K5Na(S2O6)2Cl2 (P4/mnc): theory against experiment

Volume
- calculated, r²SCAN: 17.45 Å³/atom
- experiment: 17.61 Å³/atom (diffraction)